Calculated properties

We ran HSE06 on the (110) surface of GeSe2 (germanium(IV) selenide) (I-42d, #122) (12.8 Å thick layer) and found that its electron affinity is 4.4 eV.
We ran HSEsol on an ordered AlP0.5As0.5(11-20) slab (R3m, #160) (7.9 Å thick layer) and found that its electron affinity is 4.2 eV.
When a ZrNbC2(11-20) slab (R-3m, #166) (8.0 Å thick layer) is calculated with PBEsol, the calculated band gap is 0.0 eV.
We ran vdW-DF-cx on Zn substituting for Fe (site 1 of 2) in Fe2CoPt2Ni3 (C2/m) (25% Zn) and found that its density of states within about 0.4 eV of the Fermi level is 0.952 states/eV per atom, its spin polarisation near the Fermi level is -49.30 %, its net spin moment of the cell is 16.72 μB and its largest spin moment on one atom is 2.946 μB.
We ran PBE0@PBE on neutral antisite Bi on the Sb sublattice (Bi_Sb) in a sheet of Bi2Sb2SeTe5 (periodic cell with 20 atoms) and found that its ionization potential is 5.7 eV.
We ran PBE+D4 on a sheet of Bi2TeSe2 (C2/m) (1 layer) and found that its electron affinity is 4.7 eV.
We ran SCAN on Pb at the Hf position (Pb_Hf) (site 1 of 4) in Hf4ZrNbN6 (P3m1, #156) (Pb doping level: 25%) and found that its density of states within about 0.4 eV of the Fermi level is 0.273 states/eV per atom.
We ran MACE-MPA-0+D3(BJ) (machine-learned potential) on ordered Al0.5Ga1.5O3 (Cm, #8) and found that its energy of mixing from Ga2O3 and Al2O3 in the C2/m structure is 0.084 meV/atom.
When TaWC (P3m1, #156) is calculated with PBEsol, the density of states within about 0.2 eV of the Fermi level is 0.323 states/eV per atom and the mean Fermi velocity is 6.796 10⁵ m/s.
We ran PBEsol on BaPbS2O6 (P21/m, #11) and found that its mean distance from Pb to its 9 nearest neighbours is 2.780 Å and its mean distance from Ba to its 9 nearest neighbours is 2.820 Å.
When a sheet of BiSbSeTe2 (C2/m) (1 layer) is calculated with HSE06@PBE, the calculated band gap is 1.2 eV.
We ran PBE on rock-salt BaO (Fm-3m) and found that its mean electron effective mass is 0.51 electron masses. Experiment gives BaO (phase not stated) an electron mass of 0.86 m_e (500 to 700 K, polaron, Hall mobility).
We ran PET-MAD-S 1.6 (machine-learned potential) on the (001) surface of Li2PtF6 (P42/mnm) (4.6 Å film) and found that its surface energy is 0.4 J/m².
We ran r2SCAN+D3(BJ) on MoTiSe2Te2 (P3m1, #156) and found that its density of states within about 0.4 eV of the Fermi level is 0.310 states/eV per atom.
When Al2GeSiO7 (Cm, #8) is calculated with PBE+D3(BJ), the calculated band gap is 3.4 eV.
We ran HSE06@PBE on a neutral Se-on-S antisite in HfZrSSe3 (P3m1) (under +0.75% of biaxial strain in the (0001) plane, 24-atom cell) and found that its calculated widest gap near the Fermi level is 1.001 eV and its calculated gap between filled and empty levels is 1.001 eV.
When the (001) surface of RuCo4 (C2/m) (15.8 Å film) is calculated with vdW-DF-C09, the work function is 4.2 eV.
When the (11-20) surface of ZnSiN2 (zinc silicon nitride) (R3m, #160) (9.2 Å thick layer) is calculated with SevenNet-l3i5 (machine-learned potential), the surface energy is 1.0 J/m².
When the (001) surface of Mg3Ru2 (P4132) (3.4 Å film) is calculated with PBEsol, the density of states within about 0.2 eV of the Fermi level is 1.069 states/eV per atom.
When O substituting for N (site 1 of 4) in GaAl5N4As2 (P3m1) (1 in 16) is calculated with PBE, the lattice constant a is 3.411 Å, the lattice constant c is 17.21 Å, the mean distance from the doped site to its 4 nearest neighbours is 2.069 Å and the change in volume per atom is 0.581 %.
When a Mo2CSi(100) slab (Pmn21, #31) (4.5 Å thick layer) is calculated with PBEsol, the surface energy is 2.9 J/m².
When C substituting for N (site 3 of 3) in Al4N3P (P3m1) (16.7% C) is calculated with WC, the density of states within about 0.4 eV of the Fermi level is 0.104 states/eV per atom.
We ran r2SCAN on an ordered Hf0.5Ti0.5O2(100) slab (C2/m, #12) (6.0 Å thick layer) (remark: doubtful: it includes the strain energy of another functional's geometry) and found that its surface energy is 0.7 J/m².
We ran r2SCAN+D3(BJ) on a two-dimensional (2D) nanosheet of HfTe5 (hafnium pentatelluride) (Cmcm, #63) (2 monolayers) and found that its calculated band gap is 0.0 eV. In experiments on bulk HfTe5 (Cmcm), the band gap is 0.01 eV (single crystal, 4.2 K, magneto-infrared Landau level spectroscopy).
When WMoGe2Si2 (Amm2, #38) is calculated with PET-OMat-S (machine-learned potential), the shear modulus (Hill average) is 137.3 GPa and the Young's modulus (Hill average) is 328.6 GPa.
We ran r2SCAN on a neutral N interstitial in HfZrH4 (C2/m) (24-atom cell, from the pure elements) (remark: doubtful: it includes the strain energy of another functional's geometry) and found that its formation energy is 0.0 eV.
We ran PBEsol on Ga3N2As (Imm2, #44) and found that its lattice constant a is 3.432 Å, its lattice constant b is 10.38 Å, its lattice constant c is 4.862 Å, its density is 5.984 g/cm³, its mean distance to the nearest neighbour is 2.035 Å and its shortest distance between two atoms is 1.967 Å.
When a neutral Ge vacancy (V_Ge) (site 1 of 2) in HfSnGe2Si2N8 (P1, #1) (periodic cell with 28 atoms) is calculated with r2SCAN, the net spin moment of the cell is 2 μB.
We ran PBEsol on Sc2S3 (C2/m) and found that its lattice constant a is 6.318 Å, its lattice constant b is 10.93 Å and its lattice constant c is 6.293 Å.
We ran r2SCAN on a neutral Se vacancy (V_Se) in Hg3Zn3Se3Te2S (P31m, #157) (relative to the pure elements, supercell of 36 atoms) and found that its formation energy is 1.4 eV.
We ran PBEsol on Pb at the Sn position (Pb_Sn) in Hf3Zr2Sn (Pmm2, #25) (Pb doping level: 25%) and found that its density of states within about 0.4 eV of the Fermi level is 0.944 states/eV per atom.
We ran MACE-MPA-0+D3(BJ) (machine-learned potential) on the (001) surface of YTaO4 (yttrium orthotantalate) (P21, #4) (15.9 Å thick layer) and found that its surface energy is 2.1 J/m².